Calculated properties

formula, space group, system, measured, method, remark, result
YTaO₄, P4̄m2, -, -, GGA-PBEsol, -, wavenumber of the lowest-lying optical phonon at the Brillouin zone centre (negative if imaginary) -166.9 1/cm
CsY₂CAs, P4mm, -0.5% (001) biaxial strain, -, GGA-PBE, -, ε⊥ (normal to the (001) plane) 0.305 %
Ga₂AlAs₃, Imm2, +1% (001) biaxial strain, -, revPBE, -, orientationally averaged effective hole mass (harmonic average) 0.136 m0
K₂TaNbO₆, P4mm, -, -, optB88-vdW, -, orientationally averaged effective hole mass (harmonic average) 1.496 m0
NbTaSi, Ima2, -, -, GGA-PBEsol, -, atomic volume 15.9 A^3/atom
ThCoZn₄, Cmcm, -, -, AM05, -, density of states within about 0.4 eV of the Fermi energy 0.694 states/eV per atom
Cd₄S₂SeTe, Cm, under uniaxial strain of +1.5% in the [010] direction, -, GGA-PBEsol, -, total energy per atom referenced to zero strain 0.788 meV atom⁻¹; tension-positive uniaxial stress 0.661 GPa
Zr₄Co₄Sb₃As, P4̄3m, -, -, GGA-PBE, without LO-TO splitting, top zone-centre optical mode 256 1/cm
Hf₂ZrTiO₈, I4̄2m, under uniaxial strain of +0.8% in the [100] direction, -, GGA-PBE, -, average electron effective mass 2.72 m0
Cs2AuInI6, P4/mmm, -, -, PET-OMat-S (machine-learned potential), -, Voigt–Reuss–Hill shear modulus 7.66 GPa; VRH-averaged elastic modulus E 20.13 GPa; c11 35.11 GPa; c12 11.43 GPa; c13 11.21 GPa; c33 25.82 GPa
Cd5SeTe4, R3m, "-3.6% biaxial strain in the (0001) plane, other dimensions held", "unstrained Cd5SeTe4 (alloy, F-43m): band gap = 1.43 eV (photoluminescence)", GGA-PBEsol, -, calculated minimum vertical band gap 0.356 eV
HfCoSi, F4̄3m, -, -, GGA-PBEsol, -, magnetic moment 0.11 μ_B/atom